In experiments on NbC (Fm-3m), the shear modulus is 198 GPa (room-temperature experiment of Brown et al. 1966), the Young's modulus is 580 GPa, the C11 is 620 GPa (rock salt, single crystal) and the C12 is 200 GPa (rock salt, single crystal). We ran DFT-PBE on B1 niobium carbide and found that its D(E) averaged from about 0.2 eV below to about 0.2 eV above E_F is 0.372 states/eV per atom, its Fermi-surface average of v_F is 8.018 10⁵ m/s, its Hill shear modulus is 202.0 GPa, its E_VRH is 495.5 GPa, its C11 is 663.7 GPa and its C12 is 121.0 GPa.

We ran DFT-r2SCAN on orthorhombic MoAg in Cmmm, no. 65 and found that its D(E) averaged from about 0.2 eV below to about 0.2 eV above E_F is 0.650 states/eV per atom and its Fermi-surface average of v_F is 5.820 10⁵ m/s.

We ran DFT-PBEsol on LiO in P42/mmc and found that its D(E) averaged from about 0.2 eV below to about 0.2 eV above E_F is 0.411 states/eV per atom.

When tetragonal InGa2PBi2 in I-4m2, no. 119 (+3% (001) biaxial strain) is calculated with DFT (LDA), the D(E) averaged from about 0.2 eV below to about 0.2 eV above E_F is 0.176 states/eV per atom.

When orthorhombic HfZr2TiN4 in Pmm2, no. 25 (+1.5% (001) biaxial strain) is calculated with DFT-r2SCAN, the D(E) averaged from about 0.2 eV below to about 0.2 eV above E_F is 0.361 states/eV per atom, the ΔE vs. the undeformed cell is 7.808 meV per atom and the average in-plane stress (σ_xx + σ_yy)/2 (tensile > 0) is 7.572 GPa.

We ran DFT-PBE on MgCu2 in Fd-3m (at 20 GPa) and found that its D(E) averaged from about 0.2 eV below to about 0.2 eV above E_F is 0.407 states/eV per atom.

We ran DFT-r2SCAN on a two-dimensional crystal of TaWMoS6 (under an in-plane biaxial strain of -1.2%) and found that its D(E) averaged from about 0.2 eV below to about 0.2 eV above E_F is 0.317 states/eV per atom, its ΔE vs. the undeformed cell is 4.853 meV per atom and its average in-plane stress (tensile positive) is -2.205 N/m.

We ran DFT-PBE on orthorhombic Ni2InBi in Pmn21, no. 31 (+4.5% biaxial strain in (010), no Poisson relaxation) and found that its D(E) averaged from about 0.2 eV below to about 0.2 eV above E_F is 0.729 states/eV per atom, its ΔE vs. the undeformed cell is 39.69 meV per atom and its average in-plane stress (σ_xx + σ_yy)/2 (tensile > 0) is 7.108 GPa.

We ran DFT-PBEsol on orthorhombic TaWRu in Amm2, no. 38 and found that its D(E) averaged from about 0.2 eV below to about 0.2 eV above E_F is 0.823 states/eV per atom.

We ran DFT-PBE on rhombohedral Hf2CN in R-3m, no. 166 (+1% strain applied along the [100] axis) and found that its D(E) averaged from about 0.2 eV below to about 0.2 eV above E_F is 0.228 states/eV per atom, its Fermi-surface average of v_F is 8.802 10⁵ m/s, its ΔE vs. the undeformed cell is 1.602 meV per atom and its uniaxial tensile stress (negative in compression) is 4.291 GPa.

When a two-dimensional crystal of Fe2PbGeI2 is calculated with DFT-PBEsol, the D(E) averaged from about 0.2 eV below to about 0.2 eV above E_F is 0.803 states/eV per atom, the spin polarization near E_F is -58.38 % and the maximum atom-resolved spin moment is 2.726 μB.

When tetragonal ZrCuSi2 in P4/nmm, no. 129 is calculated with DFT-PBE, the D(E) averaged from about 0.2 eV below to about 0.2 eV above E_F is 0.411 states/eV per atom.

We ran DFT (LDA) on tetragonal RbWN2F in P4/mmm, no. 123 and found that its D(E) averaged from about 0.2 eV below to about 0.2 eV above E_F is 0.340 states/eV per atom.

When W2Mo in P-3m1 (-0.75% biaxial strain in the (0001) plane) is calculated with AM05, the D(E) averaged from about 0.2 eV below to about 0.2 eV above E_F is 0.486 states/eV per atom and the Fermi-surface average of v_F is 8.095 10⁵ m/s.

We ran DFT-PBE on Fe4CoPd in Pm and found that its D(E) averaged from about 0.2 eV below to about 0.2 eV above E_F is 0.824 states/eV per atom, its spin polarization near E_F is -37.59 % and its maximum atom-resolved spin moment is 2.715 μB.

We ran AM05 on A15 Mo3Ge and found that its D(E) averaged from about 0.2 eV below to about 0.2 eV above E_F is 0.517 states/eV per atom.

We ran DFT-PBE on orthorhombic Ta2GaAl in Pmmm, no. 47 (-2.25% (001) biaxial strain) and found that its D(E) averaged from about 0.2 eV below to about 0.2 eV above E_F is 0.400 states/eV per atom and its Fermi-surface average of v_F is 5.772 10⁵ m/s.

When rhombohedral HfTa in R-3m, no. 166 is calculated with DFT (LDA), the D(E) averaged from about 0.2 eV below to about 0.2 eV above E_F is 1.394 states/eV per atom and the Fermi-surface average of v_F is 5.030 10⁵ m/s.

When Ti2CSn MAX phase (sheared by +1.5% between the [11-20] and [1-100] axes) is calculated with DFT-r2SCAN (remark: doubtful: the k-mesh, or the interpolation on it, may be too coarse), the D(E) averaged from about 0.2 eV below to about 0.2 eV above E_F is 0.443 states/eV per atom.

We ran SCAN on Si3CSn2 in P3m1 (+3% biaxial strain in the (0001) plane) (remark: doubtful: the average over energy may be far from the value at the Fermi level itself, and can even change the other way) and found that its D(E) averaged from about 0.2 eV below to about 0.2 eV above E_F is 0.078 states/eV per atom.

When orthorhombic ReMoO6 in Amm2, no. 38 is calculated with LDA+U, the D(E) averaged from about 0.2 eV below to about 0.2 eV above E_F is 0.162 states/eV per atom.

When trigonal Ag2F (silver subfluoride) in P-3m1, no. 164 is calculated with PBE+SOC, the D(E) averaged from about 0.2 eV below to about 0.2 eV above E_F is 0.117 states/eV per atom.

When hexagonal SbNbSe4 in P-6m2, no. 187 is calculated with DFT-PBEsol, the D(E) averaged from about 0.2 eV below to about 0.2 eV above E_F is 0.792 states/eV per atom.

We ran DFT-PBE on CuIn2Te4 in I-4 (+2% biaxial strain in the (100) plane) and found that its D(E) averaged from about 0.2 eV below to about 0.2 eV above E_F is 0.541 states/eV per atom.

We ran DFT-PBEsol on orthorhombic Ag2CuSn in Pmn21, no. 31 (-1% (001) biaxial strain) and found that its D(E) averaged from about 0.2 eV below to about 0.2 eV above E_F is 0.263 states/eV per atom, its ΔE vs. the undeformed cell is 1.354 meV per atom and its average in-plane stress (σ_xx + σ_yy)/2 (tensile > 0) is -1.251 GPa.

When orthorhombic TaWMo2As4 in Pmm2, no. 25 is calculated with DFT-PBE, the D(E) averaged from about 0.2 eV below to about 0.2 eV above E_F is 0.530 states/eV per atom.

We ran DFT-PBE on trigonal TiTaN2 in P-3m1, no. 164 (under 15 GPa pressure) and found that its D(E) averaged from about 0.2 eV below to about 0.2 eV above E_F is 0.515 states/eV per atom and its Fermi-surface average of v_F is 3.721 10⁵ m/s.

We ran DFT-PBE on orthorhombic Ni3Zn3GaSb in Amm2, no. 38 and found that its D(E) averaged from about 0.2 eV below to about 0.2 eV above E_F is 0.412 states/eV per atom.

Measurements on Ni3Al (Pm-3m) find an ordered moment of 0.075 μB (cubic Cu3Au type (L1_2), for Ni, magnetisation). We ran DFT-PBE on gamma′-trinickel aluminide and found that its D(E) averaged from about 0.2 eV below to about 0.2 eV above E_F is 0.952 states/eV per atom, its Fermi-surface average of v_F is 2.307 10⁵ m/s, its spin polarization near E_F is -40.68 % and its maximum atom-resolved spin moment is 0.231 μB.

We ran DFT-r2SCAN on trigonal Zr4Ge3Sn in P3m1, no. 156 (-1.2% (0001) biaxial strain) and found that its D(E) averaged from about 0.2 eV below to about 0.2 eV above E_F is 0.531 states/eV per atom.

We ran DFT-PBE on 211 MAX phase Zr2AlC (under 3 GPa pressure) and found that its D(E) averaged from about 0.2 eV below to about 0.2 eV above E_F is 0.340 states/eV per atom.

When Mo3CrN4 in P-3m1 (-1.6% uniaxial strain along [1-100]) is calculated with DFT-r2SCAN, the D(E) averaged from about 0.2 eV below to about 0.2 eV above E_F is 0.565 states/eV per atom, the ΔE vs. the undeformed cell is 3.901 meV per atom and the uniaxial tensile stress (negative in compression) is -8.365 GPa.